Simulation summary

According to hybrid DFT (HSE06), AgYBaSTeSe in Cmc21 has a calculated bandgap of 1.70 eV.
At the DFT-PBEsol level, CaCdH2O2F2 in Pm shows an ε(0) of 7.8.
According to SevenNet-0 (machine-learned potential), Ga2AlZr6N3 in C2/m has a Voigt–Reuss–Hill shear modulus of 41.19 GPa, a Hill-averaged Young's modulus of 112.1 GPa, a highest zone-center phonon frequency of the computed cell of 460.0 cm-1, a formation energy referenced to the R-3m phases of Zr2GaN and Zr2AlN of 2.517 meV atom⁻¹, a Poisson's ratio (Voigt–Reuss–Hill average) of 0.360 and a longitudinal wave velocity of the polycrystalline aggregate of 5.468 km s⁻¹.
At the DFT-PBEsol level, SnCuNi in I4/mmm (at the lattice parameters of AgCuSn) shows a mean nearest-neighbour distance of 2.615 Å and a mean bond length between the Ni site and its 9 nearest neighbours of 2.757 Å.
According to HISS+SOC, KInS in P21/m (+3% biaxial strain in the (001) plane) has a calculated bandgap of 1.55 eV.
According to DFT (r2SCAN), Sn2As2Te5 in Cm (at the lattice parameters of Sn2Sb2Te5) has a mean nearest-neighbour distance of 2.753 Å and a mean bond length between the As site and its 6 nearest neighbours of 3.076 Å.
At the DFT-PBEsol level, Sc2MgO4 in Cmcm shows a formation energy from the elements of -3.28 eV per atom.
According to r2SCAN+D3(BJ), Sn3SeS5 in R3 has a V/N of 23.6 Å³ per atom.
According to DFT-PBEsol, Sn3AgAu4 in Pmm2 (remark: without LO-TO splitting) has a top zone-centre optical mode of 176 cm-1.
According to DFT-PBEsol, Al2Fe2La2C in C2/m ((001) in-plane biaxial strain of -0.8%) has a N(E) within ~0.2 eV of E_F of 0.733 states/eV per atom, a strain energy of 1.141 meV atom⁻¹ and a mean biaxial stress (tension positive) of -1.260 GPa.
According to hybrid DFT (HSE06), SnY2CaO6 in R3 ((10-10) in-plane biaxial strain of +3%) has a calculated bandgap of 5.08 eV.
According to BEEF-vdW, Ni2YLa2 in Cmmm has a formation energy from the elements of -0.29 eV per atom.
According to hybrid DFT (HSE06), RuSn2 in I4/mcm (+0.8% biaxial strain in the (100) plane) (remark: without LO-TO splitting) has a top zone-centre optical mode of 232 cm-1.
According to LDA+SOC, Cu2Mg2Sr3As4 in P-3m1 has a minimum optical phonon frequency ω_min at the Γ point (imaginary modes negative) of 57.20 cm-1.
According to SevenNet-0 (machine-learned potential), Ca2ScTaO6 in R-3 (remark: without LO-TO splitting) has a top zone-centre optical mode of 792 cm-1.
According to DFT-PBEsol, PtTl2Br4Cl2 in I4/mmm has an electron effective mass of 0.44 m0.
At the DFT (r2SCAN) level, ZnHfN2 in P3m1 (+4.5% uniaxial strain along [0001], other dimensions held) shows a strain energy of 27.93 meV atom⁻¹ and a uniaxial stress σ (positive in tension) of 16.10 GPa.
At the GLLB-SC level, B4P3Sb in Amm2 (+1.5% uniaxial strain along [100]) shows a calculated bandgap of 0.86 eV.
According to SCAN+rVV10, MgCa2NSb in P4/mmm has a formation energy from the elements of -1.11 eV per atom.
According to DFT (LDA), Zr2PbGeS6Se2 in Cm has a hole effective mass (harmonic mean over directions) of 0.453 m0.
According to RS-DDH, Zn2MgO3 in I-4m2 has a calculated lowest direct bandgap of 3.792 eV. Experiment gives Zn2MgO3 (alloy, P63mc) a band gap of 3.99 eV (film, optical transmission).
According to DFT-PBEsol, ZnBaTe2O7 in Ama2 has a minimum optical phonon frequency ω_min at the Γ point (imaginary modes negative) of 56.72 cm-1.
According to DFT (r2SCAN), pyrite-type SnO2 (uniaxially strained by +1% along [111]) has a V/N of 11.1 Å³ per atom. Measurements on unstrained SnO2 (P42/mnm) find a volume of 11.92 Å³/atom (diffraction).
At the PET-OMAD-S (machine-learned potential) level, Al2GaB2Sb5 in Imm2 (remark: without LO-TO splitting) shows a top zone-centre optical mode of 518 cm-1.
According to DFT (r2SCAN), Ga2In2Sb3As in P3m1 ((0001) in-plane biaxial strain of +1.5%) (remark: without LO-TO splitting) has a top zone-centre optical mode of 214 cm-1.
At the BEEF-vdW level, GaAl3N3P in P3m1 shows a formation energy from the elements of -0.81 eV per atom.
At the PET-OMAD-S (machine-learned potential) level, La3SbAs2 in Immm shows a V/N of 30.7 Å³ per atom.
According to PET-OMat-S (machine-learned potential), In2AlSe2S2 in C2/m has a formation energy from the elements of -0.56 eV per atom.
According to PET-MAD-S 1.6 (machine-learned potential), Zr5Ta2 in I4/mmm has a minimum optical phonon frequency ω_min at the Γ point (imaginary modes negative) of 50.94 cm-1.
According to DFT (r2SCAN), L10 IrMn in P4/mmm has a N(E) within ~0.4 eV of E_F of 1.111 states/eV per atom and a largest local magnetic moment (spin contribution) of 3.437 μ_B.
According to hybrid DFT (HSE06), CdSiN2 in I-42d has a V/N of 11.7 Å³ per atom.
At the DFT-PBEsol level, Ga3AlP2Bi2 in P3m1 shows a formation energy from the elements of -0.07 eV per atom.